First-principles data

According to MACE-MPA-0 (machine-learned potential), BaVO2S [Pmm2] (+1.5% uniaxial strain along [010]) (remark: doubtful: it relaxed to a cell whose proportions differ from the given one's by over 8%) has a strain energy per atom of 1.599 meV per atom and a uniaxial stress (tension positive) of 1.811 GPa. According to DFT-r2SCAN, hexagonal Pt3Ru5 [#187] ((0001) in-plane biaxial strain of +2%) has a lattice parameter along the a axis of 2.780 Å, a lattice parameter c of 17.45 Å, a ρ_calc of 15.51 g/cc, a mean nearest-neighbor separation of 2.660 Å, a minimum first-shell distance around Ru of 2.595 Å and a largest Ru–ligand distance in the first coordination shell of 2.780 Å. At the DFT-PBEsol level, ThRh2 [P63/mmc] (at 4.5 GPa) shows an atomic volume of 17.9 Å3/atom. Experiment gives ThRh2 (P63/mmc) at ambient pressure a volume of 18.09 Å³/atom (diffraction). At the DFT-PBE level, cubic BaCaO6SnZr [#216] (fixed BaPbZrSnO6 cell) shows a calculated minimum direct band gap of 3.716 eV. At the DFT-r2SCAN level, tetragonal O4SiSn [#82] (fixed GeSiO4 cell) shows an effective mass of electrons of 0.52 m₀. According to PET-OMAD-S (machine-learned potential), tetragonal GaInN2 [#115] ((001) in-plane biaxial strain of -0.5%) has an atomic volume of 13.3 Å3/atom. At the GFN1-xTB (tight binding) level, 2H-Ag (hexagonal close-packed starting structure) shows a total-energy difference E − E_P63/mmc of 1.06 meV per atom. At the DFT-PBE level, NiMo [P4/mmm] (remark: without LO-TO splitting) shows an ω_max(Γ) of 234 cm^-1.